First-principles data

CoPt2 in Immm (spins 90° spiral) was studied in DFT (PBEsol), where its magnetic moment equals 0.00 Bohr magnetons per atom.

As measured, unstrained Fe0.25Pt0.75 (alloy, Fm-3m) has a saturation moment per atom of 0.94 μB (4.2 K, magnetization). Within r2SCAN meta-GGA, L12 FePt3 in Pm-3m (-0.8% biaxial strain in the (001) plane) (remark: not the ground state) is found to have a magnetic moment of 1.24 Bohr magnetons per atom.

PbCoCu2Se4 in I-42m, no. 121 was studied in DFT-LDA, where its magnetic moment equals 0.29 Bohr magnetons per atom.

Fe5Pt6Co in Cmmm, no. 65 was studied in DFT (PBEsol), where its magnetic moment equals 1.54 Bohr magnetons per atom.

When unstrained CoMnGe (Ni2In type, P63/mmc) is measured, the saturation moment per atom is 0.92 μB. Within DFT (PBEsol), CoMnGe in P6_3/mmc, no. 194 (-0.75% uniaxial strain along [11-20]) is found to have a magnetic moment of 0.94 Bohr magnetons per atom.

Within r2SCAN meta-GGA, V2CoMg in F-43m is found to have a magnetic moment of 0.75 Bohr magnetons per atom.

IrNa2F6 in P-31m, no. 162 (at 10 GPa) was studied in r2SCAN meta-GGA, where its magnetic moment equals 0.11 Bohr magnetons per atom.

Within r2SCAN meta-GGA, Ni5Li in R32, no. 155 (spins ferromagnetic) is found to have a magnetic moment of 0.53 Bohr magnetons per atom.

Within DFT (PBEsol), Fe11Si in Cmmm, no. 65 (at 3 GPa) is found to have a magnetic moment of 1.89 Bohr magnetons per atom.

Within r2SCAN meta-GGA, Cd3Au4Mn in I4/mmm, no. 139 is found to have a magnetic moment of 0.53 Bohr magnetons per atom.

CuMnHf4 in P4/mmm, no. 123 (+1% uniaxial strain along [100]) was studied in DFT (PBEsol) (remark: doubtful), where its magnetic moment equals 0.07 Bohr magnetons per atom.

Within HSE03, LaGdH2I4 in C2/m is found to have a magnetic moment of 0.88 Bohr magnetons per atom.

Within HSE06+D3, C8H12Cl4N4O2V2 in P-1, no. 2 (at 0.5 GPa) is found to have a magnetic moment of 0.06 Bohr magnetons per atom.

NbMn2Fe in P4/mmm (on the lattice of NbRu2Fe) was studied in MS1, where its magnetic moment equals 1.81 Bohr magnetons per atom.

Within SOGGA, SnNi7 in Fm-3m, no. 225 (at 4.5 GPa) is found to have a magnetic moment of 0.30 Bohr magnetons per atom.

Within rev-vdW-DF2, PdCr2Te6 in P-31m, no. 162 (+1% uniaxial strain along [11-20]) is found to have a magnetic moment of 0.56 Bohr magnetons per atom.

FeMnCsO6 in P-31m, no. 162 was studied in TPSS (remark: not the ground state), where its magnetic moment equals 0.44 Bohr magnetons per atom.

Within MS0, CsCl-type AlFe (+2% uniaxial strain along [110], other dimensions held) (remark: doubtful: the cells may be in different spin or electronic states, so their differences needn't come from the stated change) is found to have a magnetic moment of 0.38 Bohr magnetons per atom.

Experimentally, Mn3Ge (D0_22, I4/mmm) has a saturation moment per atom of 0.23 μB (298 K, composition Mn3.4Ge). Mn3Ge in Pm-3n was studied in HSE06 hybrid DFT (remark: doubtful), where its magnetic moment equals 3.07 Bohr magnetons per atom.

In experiments on unstrained CoNi3 (alloy, Fm-3m), the saturation moment per atom is 0.9625 μB (magnetic induction). CoNi3 in P6_3/mmc, no. 194 (+2.4% biaxial strain in the (0001) plane, other dimensions held) was studied in r2SCAN meta-GGA, where its magnetic moment equals 1.06 Bohr magnetons per atom.

Within HISS, Ni5Al4Ru in P3m1, no. 156 (on the lattice of RuCo4Ni5) is found to have a magnetic moment of 0.33 Bohr magnetons per atom.

L10 MnPt was studied in OFR2, where its magnetic moment equals 0.00 Bohr magnetons per atom.

Within r2SCAN meta-GGA, Fe6BSi2 in P-62m, no. 189 (+3% biaxial strain in the (0001) plane, other dimensions held) is found to have a magnetic moment of 1.52 Bohr magnetons per atom.

Ba2MnO3 in P-3m1 (at 8 GPa) was studied in HSE03, where its magnetic moment equals 0.83 Bohr magnetons per atom.

NiCuDyGe2 in I-4m2, no. 119 was studied in MS0, where its magnetic moment equals 0.97 Bohr magnetons per atom.

Al2Fe6N in P4/mmm, no. 123 was studied in DFT (PBEsol), where its magnetic moment equals 0.96 Bohr magnetons per atom.

CuMn2C in R-3m, no. 166 (on the lattice of Mn2ZnC) was studied in r2SCAN meta-GGA, where its magnetic moment equals 1.39 Bohr magnetons per atom.

Within DFT (PBEsol), Zn3Pt2Ce in P6/mmm, no. 191 (-3% biaxial strain in the (0001) plane) (remark: doubtful) is found to have a magnetic moment of 0.00 Bohr magnetons per atom.

Within HSE06 hybrid DFT, RuBaO4 in I4_1/amd, no. 141 is found to have a magnetic moment of 0.00 Bohr magnetons per atom.

Within HSE06 hybrid DFT, Ga4Co3Pt in R3, no. 146 (spins alternating (0001) planes) is found to have a magnetic moment of 0.00 Bohr magnetons per atom.

V2Se3Te in R3m, no. 160 was studied in HSE06 hybrid DFT, where its magnetic moment equals 0.35 Bohr magnetons per atom.

NiPd4 in R-3m, no. 166 (spins alternating (11-20) planes) was studied in BEEF-vdW, where its magnetic moment equals 0.00 Bohr magnetons per atom.